First-principles data

formula  method  mean atomic volume [Å3/atom]  expt.
indium phosphide (InP)  GFN1-xTB (tight binding)  26.7  volume = 25.03 Å³/atom (diffraction)